DFT results

HSE06+D3 predicts that NaH2N (space group P-421m) (-1% biaxial strain in the (001) plane) (remark: doubtful: two programs disagree under rVV10) has a c-axis lattice parameter of 4.166 angstrom.
In experiments on unstrained Cu2ZnGeTe4 (stannite, I-42m), the density is 6.067 g/cm³ (300 K, X-ray). r2SCAN meta-GGA gives tetragonal Cu₂ZnGeTe₄ (space group I-4) (uniaxial [100] strain of -1%) a c-axis lattice parameter of 12.03 angstrom, a crystallographic density Dx of 5.938 g/cm3, an average nearest-neighbor distance of 2.577 angstrom, a shortest Te–neighbor distance in the first coordination shell of 2.552 angstrom, a largest Te–ligand distance in the first coordination shell of 2.644 angstrom and a strain averaged over the two transverse directions of 0.356 %.
As measured, unstrained V2AlC (MAX phase, P63/mmc) has a = 2.91, c = 13.1 Å (single crystal). As measured, unstrained V2AlC (P63/mmc) has a density of 4.81 g/cm³ (polycrystal). r2SCAN meta-GGA predicts that V2AlC MAX phase (space group P63/mmc) (-1.5% biaxial strain in the (11-20) plane) has a c-axis lattice parameter of 12.92 angstrom, a crystallographic density Dx of 5.052 g/cm3, an average nearest-neighbor distance of 2.164 angstrom, a shortest Al–neighbor distance in the first coordination shell of 2.689 angstrom, a largest Al–ligand distance in the first coordination shell of 2.912 angstrom and a (11-20) out-of-plane strain of 0.884 %.
HSE06 hybrid DFT predicts that tetragonal Ag₂TeI₄ (space group I4/m) ((100) in-plane biaxial strain of +1.6%) has a c-axis lattice parameter of 7.994 angstrom, a crystallographic density Dx of 4.918 g/cm3, an average nearest-neighbor distance of 2.900 angstrom, a shortest Ag–neighbor distance in the first coordination shell of 2.888 angstrom, a largest Ag–ligand distance in the first coordination shell of 2.889 angstrom and a (100) out-of-plane strain of -0.020 %.
r2SCAN meta-GGA predicts that tetragonal cesium thallium chloride (Cs₄TlCl₅) (space group I4) (uniaxial [100] strain of -2.4%) has a c-axis lattice parameter of 6.970 angstrom, a crystallographic density Dx of 3.734 g/cm3, an average nearest-neighbor distance of 3.270 angstrom, a shortest Tl–neighbor distance in the first coordination shell of 2.974 angstrom, a largest Tl–ligand distance in the first coordination shell of 3.289 angstrom and a strain averaged over the two transverse directions of 0.689 %.
r2SCAN meta-GGA gives tetragonal Ca-In compound Ca₂In (space group I4/mmm) (remark: doubtful: two programs disagree under PBEsol) a c-axis lattice parameter of 13.68 angstrom.
HSE06 hybrid DFT predicts that tetragonal Li₂TlPO₄ (space group I-42m) (uniaxial [100] strain of -0.5%) has a c-axis lattice parameter of 7.282 angstrom, a crystallographic density Dx of 5.147 g/cm3, an average nearest-neighbor distance of 1.835 angstrom, a shortest O–neighbor distance in the first coordination shell of 1.549 angstrom, a largest O–ligand distance in the first coordination shell of 1.549 angstrom and a strain averaged over the two transverse directions of 0.226 %.
In the lab, unstrained TeO3 (R-3c) shows a = 4.908, c = 13.061 Å (diffraction) and a density of 5.1 g/cm³. r2SCAN meta-GGA predicts that β-tellurium trioxide ((10-10) in-plane biaxial strain of +1.6%) has a c-axis lattice parameter of 13.29 angstrom, a crystallographic density Dx of 6.170 g/cm3, an average nearest-neighbor distance of 1.923 angstrom, a shortest Te–neighbor distance in the first coordination shell of 1.922 angstrom, a largest Te–ligand distance in the first coordination shell of 1.931 angstrom and a (10-10) out-of-plane strain of -0.817 %.
r2SCAN meta-GGA predicts that trigonal potassium silver hafnium fluoride (KAgHfF₆) (space group P312) (remark: doubtful: two programs disagree under PBEsol) has a c-axis lattice parameter of 5.215 angstrom.
Measurements on unstrained W2B (CuAl2 type, I4/mcm) find a = 5.567, c = 4.744 Å (X-ray powder diffraction). Measurements on unstrained W2B (I4/mcm) find a density of 17.09 g/cm³. r2SCAN meta-GGA gives tetragonal ditungsten boride (W₂B) (space group I4/mcm) (uniaxial [100] strain of +4.5%) a c-axis lattice parameter of 4.687 angstrom, a crystallographic density Dx of 16.76 g/cm3, an average nearest-neighbor distance of 2.373 angstrom, a shortest W–neighbor distance in the first coordination shell of 2.387 angstrom, a largest W–ligand distance in the first coordination shell of 3.075 angstrom and a strain averaged over the two transverse directions of -1.234 %.
r2SCAN meta-GGA predicts that TaNbMo6 (space group P4/mmm) (-1% biaxial strain in the (100) plane) has a c-axis lattice parameter of 6.308 angstrom, a crystallographic density Dx of 11.05 g/cm3, an average nearest-neighbor distance of 2.728 angstrom, a shortest Nb–neighbor distance in the first coordination shell of 2.729 angstrom, a largest Nb–ligand distance in the first coordination shell of 2.762 angstrom and a (100) out-of-plane strain of 0.934 %.
Experiment gives ZnGeO3 (ilmenite type, high-pressure phase, R-3) a = 4.957, c = 13.86 Å. r2SCAN meta-GGA gives zinc metagermanate ilmenite ((11-20) in-plane biaxial strain of +3%) (remark: doubtful: a label or description may not fit the structure that was computed) a c-axis lattice parameter of 14.24 angstrom and a crystallographic density Dx of 6.032 g/cm3.